When USbO5 (C2/c) is calculated with r2SCAN+U, the theoretical lowest direct bandgap is 1.96 eV.

When Tl4HfS4 (P-1) is calculated with HSE06, the theoretical lowest direct bandgap is 2.14 eV.

We ran r2SCAN on BaTa2O6 (Cmcm) and found that its theoretical lowest direct bandgap is 3.67 eV. Measurements on BaTa2O6 (tetragonal, P4/mbm) find a band gap of 3.8 eV.

When InBS3 (R-3) is calculated with HSE06, the theoretical lowest direct bandgap is 1.16 eV.

When CsAlTe2 (I-42d) is calculated with HSE06, the theoretical lowest direct bandgap is 2.98 eV and the theoretical band gap in the presence of spin-orbit coupling is 2.81 eV.

We ran HSE06 on SmTiO3 (Pnma) (remark: 4f levels left out) and found that its theoretical lowest direct bandgap is 1.96 eV.

We ran HSE06 on VO(AsO4) (P4/n) and found that its theoretical lowest direct bandgap is 3.90 eV and its theoretical band gap in the presence of spin-orbit coupling is 3.66 eV.

When CdSiN2 (Pna21) is calculated with HSE06+D3, the theoretical lowest direct bandgap is 3.54 eV, the theoretical band gap in the presence of spin-orbit coupling is 3.00 eV, the ρ_calc is 6.07 g/cm^3 and the formation energy with respect to competing phases is 47 meV atom⁻¹.

We ran HSE06 on LaV3O9 (P63/m) and found that its theoretical lowest direct bandgap is 4.55 eV.

When ZnNiSi2O6 (C2/c) is calculated with r2SCAN+U, the theoretical lowest direct bandgap is 3.92 eV.

When LiZn8GaSe2S8 (P21) is calculated with HSE06, the theoretical lowest direct bandgap is 2.96 eV.

When LaNb3O6 (P63/mcm) is calculated with HSE06, the theoretical lowest direct bandgap is 2.10 eV.

We ran HSE06 on InGa3Se5 (C2) and found that its theoretical lowest direct bandgap is 2.32 eV and its theoretical band gap in the presence of spin-orbit coupling is 2.17 eV.

When Ba11As4Se5 (Cc) is calculated with r2SCAN, the theoretical lowest direct bandgap is 1.66 eV.

When BiSbO4 (P-1) is calculated with HSE06, the theoretical lowest direct bandgap is 3.47 eV and the theoretical band gap in the presence of spin-orbit coupling is 3.34 eV.

We ran r2SCAN on PbPa2O6 (Immm) and found that its theoretical lowest direct bandgap is 2.14 eV.

When Cs6SiTeF8 (Fm-3m) is calculated with HSE06, the theoretical lowest direct bandgap is 3.45 eV.

When InSbO4 (I41md) is calculated with HSE06, the theoretical lowest direct bandgap is 2.21 eV and the theoretical band gap in the presence of spin-orbit coupling is 2.21 eV.

When Pb2TiO6 (Pbcn) is calculated with HSE06, the theoretical lowest direct bandgap is 2.15 eV and the theoretical band gap in the presence of spin-orbit coupling is 2.16 eV.

When Cs3Bi2Cu3O6 (R-3m) is calculated with HSE06, the theoretical lowest direct bandgap is 2.44 eV and the theoretical band gap in the presence of spin-orbit coupling is 2.34 eV.

We ran HSE06 on SrBe2BO4F (P31c) and found that its theoretical lowest direct bandgap is 8.62 eV and its theoretical band gap in the presence of spin-orbit coupling is 8.59 eV.

When Ac3AlTe6 (Cmc21) is calculated with HSE06, the theoretical lowest direct bandgap is 2.11 eV and the theoretical band gap in the presence of spin-orbit coupling is 1.97 eV.

We ran HSE06 on Mg2MnN2 (C2/m) and found that its theoretical lowest direct bandgap is 1.25 eV.

When Cs3GdLu2O6 (P63/mcm) is calculated with HSE06, the theoretical lowest direct bandgap is 4.17 eV and the theoretical band gap in the presence of spin-orbit coupling is 3.90 eV.

We ran HSE06 on SrMg2As2 (P-3m1) and found that its theoretical lowest direct bandgap is 2.38 eV and its theoretical band gap in the presence of spin-orbit coupling is 1.85 eV.

When AlGeSe (R-3m) is calculated with HSE06, the theoretical lowest direct bandgap is 1.07 eV.

We ran HSE06 on AcTaO4 (P21/c) and found that its theoretical lowest direct bandgap is 5.22 eV, its theoretical band gap in the presence of spin-orbit coupling is 5.06 eV, its ρ_calc is 9.12 g/cm^3 and its formation energy with respect to competing phases is 11 meV atom⁻¹.

When perovskite LaLuO3 is calculated with HSE06, the theoretical lowest direct bandgap is 6.36 eV, the ρ_calc is 8.19 g/cm^3 and the formation energy with respect to competing phases is 9 meV atom⁻¹. Measurements on LaLuO3 (Pnma) find an optical gap of 5.6 eV (at an unstated temperature, on a single crystal).

When Na2CdGeS4 (I-4) is calculated with HSE06, the theoretical lowest direct bandgap is 3.41 eV and the theoretical band gap in the presence of spin-orbit coupling is 3.41 eV.

We ran HSE06 on WMo2Te6 (Cmcm) and found that its theoretical lowest direct bandgap is 1.33 eV and its theoretical band gap in the presence of spin-orbit coupling is 1.09 eV.

When Dy3CdO2(BH4)2Br4F (Pm) is calculated with HSE06 (remark: 4f levels left out), the theoretical lowest direct bandgap is 4.64 eV.

We ran HSE06 on Sr2Nb2SiO7 (Pca21) and found that its theoretical lowest direct bandgap is 2.02 eV.